Computed values

Q: What does GGA-PBEsol give for Sr2BiTaO6 in Pmm2 (pressurized to 4 GPa)?
A: The volume is 15.7 Å³ per atom.

Task: estimate the PBE+U result for Na2NiV3O10 in Pm.
Answer: largest spin moment on one atom 1.810 μB

Task: estimate the GGA-PBEsol result for CaNaO2 in P4/mmm.
Answer: elastic Debye temperature 481.1 K

Q: What does PET-MAD-S 1.6 (machine-learned potential) give for CsWN2F in P4/mmm?
A: The shear modulus (Hill average) is 113.3 GPa, the Young's modulus (Hill average) is 268.7 GPa, the elastic constant C11 is 429.3 GPa, the elastic constant C12 is 105.8 GPa, the elastic constant C13 is 39.16 GPa and the elastic constant C33 is 185.2 GPa.

Q: What does DFT-LDA give for Hf2NbN3 in Cmmm (remark: doubtful: it includes the strain energy of another functional's geometry)?
A: The formation energy is -2.16 eV per atom.

Task: estimate the SCAN result for Fe2SeTe in P-3m1.
Answer: spin polarisation near the Fermi level -40.99 % and largest spin moment on one atom 3.182 μB

Q: What does DFT-LDA give for Pb2TiSnO6 in P4mm (remark: doubtful: it includes the strain energy of another functional's geometry)?
A: The formation energy is -2.17 eV per atom.

Task: estimate the HSE06@PBE result for a 2D sheet of Pt3TeSSe4 (uniaxial strain εxx = -0.8%, x ∥ shortest lattice vector) (remark: doubtful).
Answer: electron affinity 4.41 eV

Task: estimate the GGA-PBEsol result for Ga3NPAs in P3m1 (biaxially strained by +1.2% in the (11-20) plane).
Answer: volume 18.2 Å³ per atom

Experimentally, unstrained HfO2 (P21/c) has a volume of 11.53 Å³/atom (diffraction).
Q: What does WC give for rutile HfO2 (-3% axial strain in the [100] direction)?
A: The volume is 12.4 Å³ per atom.

When unstrained GaS (P63/mmc) is measured, the band gap is 2.5 eV.
Q: What does PBE+D3(BJ) give for β-GaS in P63/mmc (+1.6% biaxial strain in the (0001) plane)?
A: The theoretical band gap is 1.26 eV.

Q: What does HSE give for a 2D sheet of YTe2I2?
A: The theoretical band gap is 1.70 eV.